Computed values

formula; symmetry; system; experiment; functional; result
ScGaAl2N4; Cm; -; -; LDA; calculated min. direct gap 3.306 eV
InBN2; P-4m2, tetragonal; +0.75% biaxial strain in the (110) plane; -; TPSSh; calculated min. direct gap 1.373 eV
Mg3VO4; P2/c; -1.2% biaxial strain in the (100) plane; -; r2SCAN0; "calculated min. direct gap 4.908 eV; maximum spin magnetic moment on a single atom 2.613 Bohr magnetons"
RbN3; R-3m; on the lattice of KN3; -; GW (G0W0@HSE06); calculated min. direct gap 7.545 eV
LiIrSe2; P-3m1, trigonal; -; -; PBEsol; calculated min. direct gap 0.795 eV
B3N2As; C222, orthorhombic; on the lattice of B3N2P; -; HSEsol; calculated min. direct gap 1.446 eV
Nb2O5; C2/m; +3% uniaxial strain along [001], other dimensions held; unstrained Nb2O5 (orthorhombic T-phase, Pbam): band gap 3.42 eV (powder, UV-vis spectroscopy); PBEsol; calculated min. direct gap 2.762 eV
SnGe3O6; R3, rhombohedral; at 1.5 GPa; -; SCAN0; calculated min. direct gap 5.307 eV
Mg2HgZn5Se8; P3m1; +3% uniaxial strain along [11-20]; -; LDA; calculated min. direct gap 0.261 eV
Sn2Nb2O7; C2/m, monoclinic; -; -; evGW0@r2SCAN; calculated min. direct gap 3.393 eV
Ga6Se5S; P3m1, trigonal; at 1.5 GPa; -; LDA; calculated min. direct gap 0.720 eV
TlPF6; R-3m; -0.8% biaxial strain in the (0001) plane; -; DD-r2SCANH; calculated min. direct gap 9.768 eV